PET-OMAD-S (machine-learned potential) gives Zr3Si3N8 in R3, no. 146 a lowest zone-center optical phonon frequency (negative if imaginary) of 116.6 1/cm.
DFT (LDA) gives B3N2P in Imm2, no. 44 (-1.6% uniaxial deformation along [100]) a volume per atom of 7.4 Å³ per atom.
DFT-PBEsol gives TiHfMo2O8 in Immm, no. 71 a calculated density of 6.675 g/cc, a mean nearest-neighbour distance of 1.999 Å, a unit-cell parameter a of 6.193 Å, a lattice constant b of 6.598 Å, a c-axis length of 6.650 Å and a ⟨d⟩ from the Mo site to its 6 NNs of 2.009 Å.
When Cu (Fm-3m) is measured, the shear modulus is 46 GPa (99.90% pure), the Young's modulus is 129.8 GPa (isotropic), the C11 is 168.4 GPa (fcc) and the C12 is 121.4 GPa (fcc). DFT-PBE gives Cu an electronic density of states near the Fermi level (within about 0.2 eV) of 0.305 states/eV per atom, a ⟨vF⟩ of 10.89 10⁵ m/s, a Voigt–Reuss–Hill shear modulus of 50.27 GPa, a VRH Young's modulus of 134.7 GPa, a C11 of 174.9 GPa and a C12 of 123.1 GPa.
Experimentally, GeZrO4 (I41/a) has a highest zone-centre phonon of 802 cm⁻¹ (powder, Raman spectroscopy). MACE-MPA-0 (machine-learned potential) predicts that GeZrO4 in Pc, no. 7 (remark: without LO-TO splitting) has a highest optical phonon frequency at Γ of 722 1/cm.
DFT (r2SCAN) predicts that PtAuNi2Si4 in Pm (remark: doubtful: it includes the strain energy of another functional's geometry) has an enthalpy of formation of -0.30 eV per atom.
DFT-PBE predicts that AgIrCo2 in Pmm2, no. 25 has a net magnetic moment μ of 1.01 μ_B/atom.
DFT-PBEsol predicts that InSc5N6 in C2/m, no. 12 has a volume per atom of 11.4 Å³ per atom.
When unstrained CdS (zincblende, F-43m) is measured, the band gap is 2.53 eV (300 K, direct). GW (G0W0 from PBE) predicts that zinc-blende CdS in F-43m (-0.75% biaxial strain in the (111) plane) has a calculated min. direct gap of 1.928 eV.
DFT-PBEsol predicts that Pb4S3Se in R-3m, no. 166 has a volume per atom of 26.3 Å³ per atom.
PET-OMat-S (machine-learned potential) predicts that Mo5TaN6 in P-6m2, no. 187 has a C44 of 119.2 GPa.
DFT-PBEsol predicts that AlIn3P2Sb2 in R3m, no. 160 has a B0 of 54 GPa.
r2SCAN+rVV10 predicts that Zn2InAlO5 in P63/mmc has a hole effective mass mh* harmonically averaged over directions of 1.298 m_0.
PET-OMat-S (machine-learned potential) gives ZnPbSSe in Pmm2, no. 25 a lowest zone-center optical phonon frequency (negative if imaginary) of -99.20 1/cm.
DFT-PBEsol gives SnNiCuAg in F-43m, no. 216 an enthalpy of formation of 0.12 eV per atom.
DFT-PBEsol gives a sheet of CuCl2 (+0.5% biaxial strain in its plane) an electronic density of states near the Fermi level (within about 0.2 eV) of 0.989 states/eV per atom and a maximum local spin moment of 0.000 Bohr magnetons.